Calculated properties

Y$_{12}$MgCo$_5$ [Immm, #71] was studied in r²SCAN, where its rigidity modulus equals 25 GPa and its modulus of elasticity equals 65 GPa.

Within r²SCAN+rVV10, YPt$_2$Sn [P6$_3$/mmc, #194] is found to have a ρ$_{calc}$ of 12.46 g cm⁻³, an E$_{hull}$ (compound itself excluded from the hull) of -32 meV per atom, a cohesive energy E$_c$ of 6.10 eV/atom and a total density of states (TDOS) at E$_F$ of 0.44 per eV per atom.

Within r²SCAN, a dilute Cl solute in Ta3C [R-3m] is found to have an E$_{sol}$(Cl_C) of 1.98 eV, a heat of solution of chlorine on the carbon sublattice at the solubility limit of 4.14 eV and a misfit volume of substitutional chlorine on the carbon sublattice of 8.9 Å³.

Within r²SCAN, a dilute S solute in Ti2NbC2 [C2/c] is found to have an E$_{sol}$(S_C) of -1.71 eV, a heat of solution of sulfur on the carbon sublattice at the solubility limit of 1.57 eV and a misfit volume of substitutional sulfur on the carbon sublattice of 8.6 Å³.

Within r²SCAN, CaNi$_4$Ga$_2$ [I4/mcm, #140] is found to have a computed bandgap of 0.00 eV.

Within r²SCAN, Ta$_2$Pd$_9$Ag [I4/mmm, #139] is found to have a compression modulus of 195 GPa.

Within r²SCAN, at 0 K, by one route, BaBi$_2$O$_6$ [P$\bar{3}$1m, #162] is found to have a spontaneous polarisation of 0 μC/cm2.

Within HSE06, IrB$_{26}$N$_{27}$ [Cm, #8] is found to have a computed bandgap of 3.34 eV.

Within r²SCAN, YMgCu$_4$ [F$\bar{4}$3m, #216] is found to have an average vacancy-set energy of 1.29 eV.

The (10$\bar{1}$2) face of Zr$_2$Fe$_3$Si [P6$_3$/mmc, #194] was studied in r²SCAN, where its E$_{surf}$ equals 2.38 J m-2.

Within r²SCAN, PtIn$_6$Ge$_2$O$_9$ [Fm$\bar{3}$m, #225] is found to have a compression modulus of 140 GPa.

Within r²SCAN, TiW$_7$ [Im$\bar{3}$m, #229] is found to have an atomic volume of 15.8 Å^3/atom.

Within r²SCAN+rVV10, the neutral Pd vacancy (VPd) in Cs$_2$Pd$_3$Se$_4$ [Fmmm, #69] (Pd-rich regime) is found to have an E$_{form}$ of 2.20 eV.

The (001) face of YCoSi [P4/nmm, #129] was studied in r²SCAN, where its workfunction equals 2.55 eV.

Within r²SCAN, the F interstitial ($\mathrm{F_{i}}$) in Ni$_5$Ge$_3$ [C2/c, #15] is found to have an E$_b$ of one added F atom of 0.77 eV, a volume occupied by a single inserted F atom of 12.1 Å³ and a Δμ$_{tot}$ of the cell upon incorporation of a single F atom of 0.00 μ_B.

Ba2NbS4 [I4/mmm] was studied in r²SCAN, where its maximum local magnetic moment equals 0.35 μ_B, its μ_0M_s equals 0.00 T, its magnitude of the spin polarisation of the Fermi-level density of states equals 0.00 % and its ferromagnetic stabilization energy relative to the lowest competing magnetic order equals -5 meV per magnetic atom.

Within r²SCAN+rVV10, La$_4$SnTe$_3$ [Pm$\bar{3}$m, #221] is found to have a formation energy from the elements of -1.67 eV/atom.

Cd$_5$Te$_4$S [R3m, #160] was studied in r²SCAN, where its compression modulus equals 43 GPa.

The (311) face of NiCd [Fd$\bar{3}$m, #227] was studied in r²SCAN, where its E$_{surf}$ equals 1.28 J m-2.

GdCuSb2 [P4/nmm] was studied in r²SCAN, where its magnetic moment per atom equals 0.00 Bohr magnetons per atom.

CuInSnSe$_4$ [I$\bar{4}$, #82] was studied in r²SCAN+rVV10, where its formation energy from the elements equals -0.48 eV/atom.

Within r²SCAN, Hf$_2$TiN$_2$ [P6$_3$mc, #186] is found to have a magnetic moment per atom of 0.00 Bohr magnetons per atom.

Bi$_4$SiSe$_7$ [P$\bar{3}$m1, #164] was studied in r²SCAN+rVV10, where its atomic volume equals 27.6 Å^3/atom.

Within r²SCAN, the (211) surface of Ca12Al14O33 [I-4] is found to have an E$_{surf}$ of 1.16 J m-2.

Within HSE06, Ca$_2$Hf$_3$O$_8$ [C2/m, #12] is found to have a computed smallest valence-to-conduction band separation at the same k-point of 5.98 eV, a computed E$_{gap}$ with SO coupling of 5.84 eV, a ρ$_{calc}$ of 6.71 g cm⁻³ and an E$_{hull}$ (compound itself excluded from the hull) of 44 meV per atom.

Within r²SCAN, Zr2Rh [I4/mcm] is found to have a formation energy from the elements of -0.58 eV/atom.

Within HSE06, Ga$_3$O$_3$N [Ima2, #46] is found to have a computed bandgap of 2.53 eV.

Within r²SCAN+rVV10, CdGa2SnAs4 [I-4] is found to have a ρ$_{calc}$ of 5.56 g cm⁻³, an E$_{hull}$ (compound itself excluded from the hull) of 18 meV per atom and a cohesive energy E$_c$ of 3.18 eV/atom.

Within HSE06, CdZn$_2$Se$_3$ [Cc, #9] is found to have a computed smallest valence-to-conduction band separation at the same k-point of 2.07 eV and a computed E$_{gap}$ with SO coupling of 1.94 eV.

The (11$\bar{2}$3) face of Mg$_4$NiRh$_3$ [R$\bar{3}$m, #166] (spin polarisation off) was studied in r²SCAN, where its workfunction equals 3.92 eV.

Within PBEsol, BaAg$_5$ [P6/mmm, #191] is found to have an atomic volume of 21.7 Å^3/atom. In experiments on BaAg5 (P6/mmm), the volume is 22.42 Å³/atom (diffraction).

Within r²SCAN, ZrTaN [P3m1, #156] is found to have a computed bandgap of 0.00 eV.